Simulation summary

## YCoSn in Pnma, double counting: fixed, kelvin: 600
PBEsol+DMFT at 600 K with a fixed double counting, paramagnetic results
DMFT spectral gap in the paramagnetic state: 0.0 eV
mass renormalisation factor within DMFT: 1.5
linear specific-heat coefficient γ (DMFT, per f.u.): 9.8 mJ/(mol K²)
largest dynamically screened local magnetic moment along a single axis in the paramagnetic phase (DMFT): 0.4 Bohr magnetons
largest equal-time local moment ⟨m_z²⟩^(1/2) from dynamical mean-field theory (DMFT): 1.50 Bohr magnetons

## rubidium tantalate in R$\bar{3}$
r²SCAN+rVV10 results
net magnetization: 0.00 μ_B/atom

## Na$_{2}$NiAs$_{2}$ in Cmcm
r²SCAN results
atomic volume: 22.1 Å³/atom

## ordered AuBr$_{0.25}$Cl$_{0.75}$ in Pmm2, gap: HSE06, wavelength: 589, thickness: 500
r²SCAN+D4 with independent particles and HSE06's gap results
ε$_{∞}$ (IPA): 5.13

## LiH$_{5}$TeO$_{6}$ in P1
r²SCAN+rVV10 results
atomic volume: 9.0 Å³/atom

## CuScTiS4 in Imma
GGA-PBE results
crystal density: 3.53 g/cm³
E$_{compound}$ − E$_{competing}$ phases: -14 meV per atom
cohesive energy: 4.92 eV per atom
density of states at the Fermi level: 0.06 per eV per atom

## CaAlH$_{4}$(BH$_{4}$) in P$\bar{4}$2m
r²SCAN results
crystal density: 1.05 g/cm³
E$_{compound}$ − E$_{competing}$ phases: 60 meV per atom
cohesive energy: 3.05 eV per atom

## Co$_{6}$H in C2/m
r²SCAN results
magnetovolume expansion: 9.31 %
Σ$_{M}$: 1.76 %

## NaOsO$_{3}$ in R$\bar{3}$, without spin polarization
r²SCAN results
E$_{f}$: -1.35 eV per atom

## BaSF in C2/m
r²SCAN results
atomic volume: 22.8 Å³/atom
experiment: volume = 22.68 Å³/atom (293 K, diffraction)

## AgMnSeI in Cc
r²SCAN results
maximal altermagnetic spin-splitting energy: 0.36 eV
average altermagnetic (AM) splitting of opposite-spin bands: 0.080 eV
E(lowest non-altermagnetic order) − E(lowest altermagnetic order): 7.0 meV per magnetic atom

## As5O6F3 in R3
GGA-PBE results
atomic volume: 27.3 Å³/atom

## ScZrNi in P4/mbm
GGA-PBE results
calculated energy gap: 0.00 eV

## Ti$_{2}$Fe$_{2}$GeSi in Pmc2$_{1}$
r²SCAN results
atomic volume: 13.8 Å³/atom

## Sc2Cl3 in C2/m
r²SCAN results
atomic volume: 23.3 Å³/atom

## W$_{4}$CoB in I422
r²SCAN results
atomic volume: 13.2 Å³/atom

## Li$_{2}$RhP in P6$_{3}$/mmc
r²SCAN results
net magnetization: 0.00 μ_B/atom

## Cs$_{2}$AgCuF$_{6}$ in I4/mmm
r²SCAN results
maximum atomic magnetic moment μ$_{max}$: 1.08 Bohr magnetons
saturation magnetic polarisation J$_{s}$: 0.00 T

## LuBi$_{2}$O$_{4}$Br in P4/mmm
an optimally tuned hybrid with spin-orbit coupling results
calculated energy gap: 2.76 eV

## Cu$_{5}$F$_{14}$ in P$\bar{1}$, transition: Curie
LDA force theorem, Monte Carlo results
magnetic ordering temperature T$_{C}$ (force theorem): 204 K

## inverse spinel nickel manganite in P4$_{1}$22
HSE results
calculated energy gap: 2.20 eV

## NaAg$_{2}$TaS$_{4}$ in I$\bar{4}$2m
HSE results
calculated smallest direct gap: 2.37 eV

## Na$_{3}$TlCl$_{4}$ in Pm$\bar{3}$m
DD-RSH-CAM with spin-orbit coupling results
calculated energy gap: 3.34 eV

## Rh2MnSi in Fm-3m
GGA-PBE results
atomic volume: 13.4 Å³/atom